How well do first-principles methods describe hexagonal WC (P-6m2)?

Formation energy: calculated: HSE06 hybrid DFT -0.184 eV/atom; MS2 -0.098 eV/atom; LAK -0.07 eV/atom; DFT (PBEsol) -0.236 eV/atom; PBE0 -0.185 eV/atom; DFT-LDA -0.254 eV/atom; r²SCAN-L -0.153 eV/atom; r2SCAN meta-GGA -0.177 eV/atom; PBE+SOC -0.18 eV/atom; revPBE+D3 -0.21 eV/atom; r²SCAN+rVV10 -0.207 eV/atom; r²SCAN+D3 -0.194 eV/atom; MACE-MPA-0 (machine-learned potential) -0.12 eV/atom; DFT (PBE) -0.213 eV/atom | expt.: -38.1 kJ/mol, or -0.197 eV/atom (formation enthalpy, hexagonal, 298 K, error above 10%); -39 kJ/mol, or -0.2 eV/atom (formation enthalpy, 298 K)
Density: calculated: DFT-LDA 15.94 g/cm³; DFT (PBEsol) 15.81 g/cm³; r²SCAN+rVV10 15.69 g/cm³; r2SCAN meta-GGA 15.61 g/cm³; DFT (PBE) 15.44 g/cm³ | expt.: 15.7 g/cm³ (simple hexagonal); 15.6 g/cm³ (ceramic, hot-pressed); 15630 kg/m³, or 15.63 g/cm³ (298 K); 15.8 g/cm³ (297 K, approximate)
Longitudinal speed of sound: calculated: DFT (PBE) 7.02 km/s; r2SCAN meta-GGA 7.16 km/s; RPBE 6.96 km/s; PBE+D3 7.11 km/s; PET-OMAD-S (machine-learned potential) 6.717 km/s; vdW-DF-cx 7.11 km/s; rVV10 6.95 km/s; CHGNet 0.3.0 (machine-learned potential) 4.492 km/s; r²SCAN+D4 7.19 km/s; HSE06 hybrid DFT 7.363 km/s; BLYP 6.78 km/s; DFT (PBEsol) 7.141 km/s; BEEF-vdW 7.01 km/s; DFT-LDA 7.195 km/s | expt.: 7.18 km/s (ceramic, 98.5% dense, sound velocity measurement); 7060 m/s, or 7.06 km/s (ceramic, hot-pressed armor-grade); 6900 m/s, or 6.9 km/s